Computed values

orthorhombic intermetallic Mg2Ni2Al in Immm, no. 71 by r2SCAN meta-GGA => density of states within about 0.2 eV of the Fermi level 0.421 states/eV per atom
trigonal Mo2Re2S7Se in P3m1, no. 156, P = 2 GPa by r2SCAN+D3(BJ) => volume 17.4 Å³/atom
trigonal Pb5CdSe3Te3 in P3m1, no. 156, (11-20) plane strained biaxially by -4.5% by B3LYP => theoretical band gap 1.11 eV
tetragonal La2TiZnTa2O2 in P-4m2, no. 115 by SevenNet-l3i5 (machine-learned potential) => volume 22.5 Å³/atom
tetragonal samarium nickel ruthenium germanide (SmNiRuGe2) in I-4m2, no. 119 by HSE12 (remark: doubtful: the run may have ended in a false, metastable or unconverged electronic or spin state) => net moment 1.21 μB/atom
monoclinic francium copper silver arsenide (Fr3CuAg2As2) in C2/m, no. 12 by GGA-PBEsol => hole mass (harmonic mean over directions) 0.911 m_e, shear modulus (Hill average) 7.54 GPa, Young's modulus (Hill average) 20.31 GPa, Poisson's ratio (Hill average) 0.346, longitudinal speed of sound in a polycrystal 2.123 km/s
orthorhombic ZnGa2Po4 in Aem2, no. 39 by PET-MAD-S 1.6 (machine-learned potential) => shear modulus (Hill average) 16.91 GPa, Young's modulus (Hill average) 43.00 GPa, highest zone-centre vibration of the computed cell 201.8 cm⁻¹, energy relative to the I-4 order 5.133 meV/atom, Poisson's ratio (Hill average) 0.271, longitudinal speed of sound in a polycrystal 2.685 km/s
GaB2As3 in P63mc, on the lattice of AlB2As3 by HSEsol => theoretical smallest direct gap 0.918 eV
InSb in Cmcm, +4.5% shear strain between [010] and [100] by GGA-PBEsol => density of states within about 0.4 eV of the Fermi level 0.392 states/eV per atom, shear stress 1.239 GPa
tetragonal intermetallic Mn2Fe3Pt5 in P4/mmm, no. 123 by r2SCAN meta-GGA (remark: not the ground state) => energy of formation -0.45 eV/atom
rhombohedral In4BNAs4 in R3m, no. 160, using the In4BNP4 cell parameters by r2SCAN meta-GGA => mean distance to the nearest neighbour 2.280 Å, mean distance from the As site to its first shell of neighbours 2.416 Å
orthorhombic calcium copper oxide (CaCu2O3) in Pmmn, no. 59 by r2SCAN meta-GGA => density of states within about 0.4 eV of the Fermi level 0.278 states/eV per atom
SrPt4Sn in F-43m, on the lattice of SrAu4Sn by DFT-LDA => density of states within about 0.2 eV of the Fermi level 0.609 states/eV per atom
monoclinic In3GaPAs3 in Cm, no. 8, (001) plane strained biaxially by -1% by GW (G0W0 from r2SCAN) => theoretical band gap 0.66 eV
zircon-type lutetium vanadate in I41/amd, no. 141, (001) plane strained biaxially by -3% by HSE06 hybrid DFT => volume 12.4 Å³/atom; vs experiment: unstrained LuVO4 (I41/amd): volume 12.80 Å³/atom (298 K, diffraction)
dry ice (carbon dioxide), P = 2 GPa by r2SCAN+D4 => mean electron mass 0.73 m_e
hexagonal magnesium gallium oxide (Mg2Ga2O5) in P63/mmc, no. 194, using the Mg2In2O5 cell parameters by TASK (remark: doubtful) => hole mass (harmonic mean over directions) 5.269 m_e
rhombohedral intermetallic TaTiCo3Cu in R3m, no. 160 by HSE06 hybrid DFT (remark: doubtful: the cells may be in different spin or electronic states, so their differences needn't come from the stated change) => volume 12.4 Å³/atom
monoclinic hafnium tantalum carbide (HfTa3C2) in C2/m, no. 12 by GGA-PBEsol => energy of formation -0.64 eV/atom
Ga3Al5N7P in P3m1 by r2SCAN meta-GGA => volume 11.7 Å³/atom
cubic sodium calcium germanide (Na2CaGe) in Fm-3m, no. 225 by vdW-DF-C09 => elastic constant C11 25.77 GPa, elastic constant C12 27.62 GPa, elastic constant C44 36.83 GPa
orthorhombic titanium tantalum boride (TiTa3B4) in Pmm2, no. 25, -2.4% [001] uniaxial strain by GGA-PBEsol => volume 10.8 Å³/atom
orthorhombic palladium indium germanide (Pd6InGe) in Fmmm, no. 69 by BEEF-vdW => energy of formation -0.29 eV/atom
monoclinic titanium vanadium carbide (Ti2V2C3) in C2/m, no. 12 by OFR2 => density of states within about 0.2 eV of the Fermi level 0.411 states/eV per atom